Simulation summary

When YAlO3 (I4/mcm) is calculated with vdW-DF-cx, the atomic volume is 10.1 Å^3/atom. Experiment gives YAlO3 (P63/mmc) a volume of 12.34 Å³/atom (diffraction).
When ordered Hf0.5Zr0.5AsP (Pm, No. 6) is calculated with PET-MAD-S 1.6 (machine-learned potential) (remark: without LO-TO splitting), the highest optical phonon frequency at Γ is 374 1/cm.
We ran GLLB-SC on TiO2 (P3221, No. 154) and found that its calculated Eg (direct) is 5.945 eV. As measured, TiO2 (anatase, I41/amd) has a smallest direct gap of 3.5 eV.
When ordered ZnS0.6Se0.4 (I-4m2, No. 119) is calculated with DFT-PBEsol, the atomic volume is 20.4 Å^3/atom.